DFT results

rev-vdW-DF2 run on tetragonal BaPbO3 (space group I4/mcm) finished: mean atomic volume = 17 Å³/atom; vs measured: BaPbO3 (C2/m): volume = 15.47 Å³/atom (diffraction)
GFN1-xTB (tight binding) run on SiGe3 (space group R3m), +3% biaxial strain in the (0001) plane finished: E_strained − E_unstrained = 17.83 meV per atom, average of the two in-plane principal stresses (tension taken as positive) = 3.763 GPa